Compound  Space group  Functional  Atomic volume [A^3/atom]  observed
Al6 Co2 Rh3 Ru1  Pmm2  r²SCAN  12.6  -
La5As4Sb  C2/m  MACE-MPA-0 (machine-learned potential)  30.9  -
Ag6 Sb1 Sn1  P-6m2  r²SCAN  19.1  -
beta-PbO2  P42/mnm  GGA-PBEsol  14.2  volume 13.87 Å³/atom (diffraction)
As2 Bi3 Se2  P-1  r²SCAN  29.4  -
Al3 Ga1 P2 Sb2  Cm  TM  24.2  -
GaAlBAs3  Pm  PET-OMat-S (machine-learned potential)  20.1  -
Ga2Al3P5  Cm  r²SCAN  20.4  -
WN  Pm-3m  r²SCAN  11.5  WN (P-6m2): volume 10.23 Å³/atom (diffraction)
Lu1 O2  C2/m  GGA-PBEsol  11.9  -
Br3 In1  C2/m  rev-vdW-DF2  31.3  volume 30.33 Å³/atom (diffraction)
F6 Li2 Pb1  P-31m  PET-MAD-S 1.6 (machine-learned potential)  11.3  -
Co4 Mn1 Ni2  Cm  GGA-PBEsol  10.3  -
Al2 Ca1 La1 Si2  C2/m  SevenNet-0 (machine-learned potential)  22.9  -
WGe2  Pnma  PET-OMat-S (machine-learned potential)  16.2  -
Pd2 Ta1  Fmmm  HSE06  15.7  Pd2 Ta1 (Immm): volume 15.36 Å³/atom (diffraction)